Simulation summary

SrCdAl3 (I4mm, #107), (110) slab | r2SCAN | work function 3.58 eV
ZnAl3 (Pm-3m, #221) | r2SCAN | energy of formation 0.04 eV/atom
Ca3Al2O6 (R-3, #148) | r2SCAN, harmonic | lowest optical phonon at Γ (negative if imaginary) by r2SCAN -129 cm⁻¹ | highest phonon at Γ without the LO shift by r2SCAN 910 cm⁻¹ | lowest phonon among the waves that double the cell (negative if imaginary) by r2SCAN -149 cm⁻¹ | most imaginary phonon (negative, or 0 if there is none) by r2SCAN -149 cm⁻¹ | top of the phonon spectrum by r2SCAN 946 cm⁻¹
LuBiO3 (R3c, #161) | r2SCAN | density 9.41 g/cm³ | energy above competing phases 42 meV/atom | cohesive energy 5.56 eV/atom
GaHf3N2 (P6_3/mmc, #194), (10-10) slab | RPBE | adsorption energy of H by RPBE -0.56 eV | adsorption energy of S by RPBE -2.57 eV | adsorption energy of H less that of S by RPBE 2.00 eV
Ca8Pt7CF48 (R-3, #148) | r2SCAN0 | volume 14.2 Å³/atom
monoclinic MnV2O6 | r2SCAN+U (remark: the magnetic order is undecided) | net moment 0.56 μB/atom
HgPb7 (Fm-3m, #225) | r2SCAN+rVV10 | net moment 0.00 μB/atom
Cs2ZrAs2 (Ibam, #72) | r2SCAN | density 4.13 g/cm³ | energy above competing phases -36 meV/atom | cohesive energy 3.45 eV/atom
Ti7MoN8 (Fm-3m, #225), (100) slab | the study of adsorption in BEEF-vdW (on RPBE's structures) | spread of the adsorption energy of H over BEEF-vdW's ensemble 0.18 eV
Al2GeTe (I-42d, #122) | r2SCAN+rVV10 | energy of formation -0.25 eV/atom
AgBS2 (I-42d) | G0W0 with spin-orbit coupling | calculated band gap 3.16 eV
TaO (Pm-3m, #221), (221) slab | r2SCAN | work function 3.75 eV
La2Hf2O7 pyrochlore | r2SCAN | energy of formation -3.85 eV/atom
ZnBeO2 (Pna21) | a hybrid's calculation of manganese's light (HSE06 ΔSCF on r2SCAN+U's structure, scaled to measurement) | energy of Mn²⁺'s emission 2.214 eV
michenerite (BiPdTe), (100) slab | r2SCAN | surface energy 0.45 J/m2
ZrS3 (P2_1/m, #11) | r2SCAN+D4 | shear modulus 24 GPa | Young's modulus 60 GPa
La4NiSi5O18 (P1) | r2SCAN0 | energy of formation -3.12 eV/atom
SrAu6 (I4/mmm, #139) | r2SCAN | volume 20.2 Å³/atom
rhombohedral BaTiO3 (R3m) | HSE06 | calculated band gap 3.83 eV; vs lab value: BaTiO3 (perovskite, P4mm): band gap 3.3 eV (approximate)
Rb2LiMoCl6 (Fm-3m), (111) surface | the study of adsorption in HSE06+D4 (starting from r2SCAN's structures) | adsorption energy of CO by HSE06+D4 -0.31 eV
orthorhombic Cr2B, spin-unpolarized | r2SCAN | volume 9.2 Å³/atom; vs lab value: Cr2B (I4/mcm): volume 9.67 Å³/atom (diffraction)
La3AgGeS7 (P6_3, #173), (11-21) slab | r2SCAN | surface energy 0.69 J/m2
YAl2N3 (Cmc21) | HSE06 | calculated band gap 3.38 eV
Ta4MoS10 (Cm, #8) | r2SCAN+rVV10 | energy of formation -1.17 eV/atom
CaSnTeO6 (P312) | HSE06 | calculated least direct gap 4.94 eV | density 5.24 g/cm³ | energy above competing phases -22 meV/atom
Sc5O6 (C2/m, #12), (131) slab | r2SCAN | adsorption energy of whole H2 in r2SCAN -0.10 eV
Zr3Si2 (P4/mbm, #127) | r2SCAN | density 5.85 g/cm³ | energy above competing phases -27 meV/atom | cohesive energy 6.21 eV/atom | states at Fermi level 0.76 per eV per atom; vs lab value: density 5.9 g/cm³ (tetragonal, theoretical density)
Zn3BeO4 (I-42m, #121) | r2SCAN+rVV10 | mean electron mass 0.29 m_e
Ba3O (R-3) | r2SCAN | volume 40.7 Å³/atom
Zr9O2N4 (P-3c1) | PBEsol | volume 14.1 Å³/atom
AlCl3 (C2/m) | DD-RSH-CAM | calculated excess of the least direct gap over the band gap by DD-RSH-CAM 0.06 eV